Formula; Symmetry; Case; measured; Method; Remark; Result
ZrTi₂GeO₈; Cm; -; -; PBE; -; harmonic mean of the directional hole effective masses 2.378 m_e
HfAgGe; I4/mmm; -; -; PBEsol; -; "density 11.32 g/cc; nearest-neighbor distance averaged over all atoms 2.688 Å; lattice parameter a 3.844 Å; lattice parameter c 14.26 Å; average distance from the Ag site to its 12 nearest neighbors 2.871 Å"
RuWO₅; I4mm; -; -; SevenNet-0 (machine-learned potential); -; lowest zone-center optical phonon frequency (negative if imaginary) -94.40 cm^-1
In2Ga3AlN6; Cm; +3% biaxial strain in the (001) plane; -; revTPSS; -; average electron effective mass 0.10 m_e
ordered Mg₀.₅Zn₀.₅O; P3m1; -; -; PBE; -; "density 4.114 g/cc; nearest-neighbor distance averaged over all atoms 1.996 Å"
In2Ga3N2As3; Imm2; -1% uniaxial strain along [100]; -; PET-MAD-S 1.6 (machine-learned potential); -; "E(ε) − E(0) 0.724 meV per atom; stress along the uniaxial loading direction (positive for tension) -1.198 GPa"
6H-SiC; -; under biaxial strain of +1% in the (0001) plane; -; PBEsol; -; εzz (z normal to the (0001) plane) -0.206 %
Mn₄AuZn₃; P4/mmm; -0.5% uniaxial strain parallel to [100]; -; MACE-MPA-0 (machine-learned potential); -; mean atomic volume 15 Å³ per atom
ScGaN2; R-3m; on the lattice of ScInN2; -; LDA; -; "lowest zone-center optical phonon frequency (negative if imaginary) 16.29 cm^-1; mean clamped-ion dielectric constant 9.889; long-wavelength refractive index n∞ averaged over polarisation directions 3.145"
zinc-blende AlAs; F-43m; -; volume 22.67 Å³/atom (diffraction); LAK; -; mean atomic volume 24 Å³ per atom
Mg2CdHg2Te5; I-4m2; +3% biaxial strain in the (110) plane; -; PBE; -; harmonic mean of the directional hole effective masses 0.148 m_e
GeIn₂S₂Te₂; I-4m2; -; -; MACE-MPA-0 (machine-learned potential); -; lowest zone-center optical phonon frequency (negative if imaginary) -131.1 cm^-1
PbMgSeTe; P3m1; at 4.5 GPa; -; GW (G0W0 from PBE); -; calculated smallest direct gap 1.416 eV
ScInN2; P4/mmm; -; -; GW (G0W0 from PBE); -; calculated smallest direct gap 1.393 eV
B2 PdCu; Pm-3m; -; -; PET-OMat-S (machine-learned potential); -; "VRH shear modulus G 44.30 GPa; VRH Young's modulus 121.0 GPa; stiffness matrix element C11 168.8 GPa; stiffness matrix element C12 141.5 GPa; stiffness matrix element C44 92.00 GPa; Hill-averaged Poisson ratio 0.366"
4H diamond (C); -; -; C (diamond, Fd-3m): smallest direct gap 7.02 eV (single crystal, 295 K, reflectance); HSE06@PBE; -; calculated smallest direct gap 6.615 eV
Hf₃N₂O₃; Cmcm; external pressure of 2 GPa; -; PBE; -; harmonic mean of the directional hole effective masses 0.959 m_e
Pb₄Hg₄S₇Se; Cm; -; -; revTPSS; doubtful: it includes the strain energy of another functional's geometry; E_form -0.2 eV/atom
PtS₂; -; 2D sheet; -; HSE06@PBE; -; calculated smallest direct gap 2.812 eV
PtSn₃P₂; P1; under biaxial strain of -1.6% in the (001) plane; -; PET-MAD-S 1.6 (machine-learned potential); -; mean atomic volume 23 Å³ per atom
Ta₂O₅; Pmmn; -; Ta2O5 (rhombic): density 8.2 g/cm³; PBE; -; "density 7.412 g/cc; nearest-neighbor distance averaged over all atoms 1.930 Å; lattice parameter a 3.870 Å; length of lattice vector b 13.13 Å; lattice parameter c 3.898 Å; minimum distance from Ta to any other atom 1.897 Å"
cubic perovskite CsCdF₃; -; under biaxial strain of -1% in the (001) plane; -; HSE06@PBE; -; calculated smallest direct gap 6.696 eV
CdSnPSb; R3m; external pressure of 6 GPa; -; PW91; -; mean atomic volume 29 Å³ per atom
TaMoS₄; -; 2D sheet, in-plane uniaxial ε = +1%, ⊥ shortest lattice translation; -; PET-OMAD-S (machine-learned potential); -; "E(ε) − E(0) 0.853 meV per atom; uniaxial stress (tension positive) 0.906 N/m"